First-principles data

formula; symmetry; case; method; result; lab value
RuSi2; I4/mmm; -; PBEsol; formation energy per atom -0.3 eV per atom; RuSi2 (phase not stated): formation enthalpy -16 kcal/mol, or -0.231 eV/atom (298 K)
SnGe3S2Se2; Pm; -1.2% uniaxial strain along [010]; rev-vdW-DF2; "hole effective mass (harmonic mean over directions) 0.395 m_0; strain energy E_s 0.575 meV atom⁻¹; uniaxial tensile stress (negative in compression) -0.639 GPa"; -
ordered PbS0.5Te0.5; C2/m, #12; +3% uniaxial deformation along [001], cell otherwise fixed; PET-OMat-S (machine-learned potential); "strain energy E_s 6.038 meV atom⁻¹; uniaxial tensile stress (negative in compression) 2.002 GPa"; -
ordered Cd0.75Zn0.25O; Imm2, #44; -; PBE; "theoretical density 6.444 g cm⁻³; mean distance to the closest neighbouring atom 2.179 Å; lattice parameter a 3.817 Å; b 9.518 Å; unit-cell parameter c 6.619 Å; average of the 5 shortest interatomic distances from the Cd site 2.312 Å"; -
B4 magnesium monoxide; -; +2% biaxial strain parallel to (10-10); PET-OMAD-S (machine-learned potential); lowest ω_opt(Γ) (< 0 if imaginary) 169.6 cm^-1; -
AuCuSn2; Pnnm, #58; -; PBE+D3(BJ); mean atomic volume 21 Å3/atom; -
FeCo2Ni; R-3m, #166; -; PBE; "DOS within ~0.2 eV of E_F 1.183 states/eV per atom; mean Fermi velocity ⟨v_F⟩ 2.561 10⁵ m/s; electron spin polarization in an energy window around E_F -69.90 %; maximum spin magnetic moment on a single atom 2.445 μ_B; ħω_p (directional average) 5.851 eV; basal-plane Drude plasma energy ħω_p 5.982 eV"; -
TiVCSn; P3m1, #156; -; PBE; "DOS within ~0.2 eV of E_F 0.882 states/eV per atom; mean Fermi velocity ⟨v_F⟩ 1.858 10⁵ m/s"; -
NaCl-type zinc telluride; -; -; MACE-MPA-0 (machine-learned potential); "polycrystalline P-wave velocity 3.386 km s⁻¹; S-wave velocity of the polycrystalline material 1.819 km s⁻¹; elastic Debye temperature θ_D 210.0 K"; ZnTe (F-43m): longitudinal speed of sound 3.8 km/s (298 K), Debye temperature 225 K (from low-temperature elastic constants, on a single crystal)
Rb2Sn2O3; R-3m, #166; -0.5% biaxial strain parallel to (0001); HSE06@PBE; calculated min. direct gap 1.873 eV; -
NiSiBr6; P4/mmm; -; rev-vdW-DF2; "theoretical density 3.822 g cm⁻³; mean distance to the closest neighbouring atom 2.464 Å; lattice parameter a 4.977 Å; unit-cell parameter c 9.929 Å; average Br-site bond length (first coordination sphere) 2.475 Å"; -
hexagonal copper(II) sulphide; -; uniaxially strained by +2.4% along [0001]; MACE-MPA-0 (machine-learned potential); mean atomic volume 17 Å3/atom; unstrained CuS (P63/mmc): volume 16.96 Å³/atom (295 K, diffraction)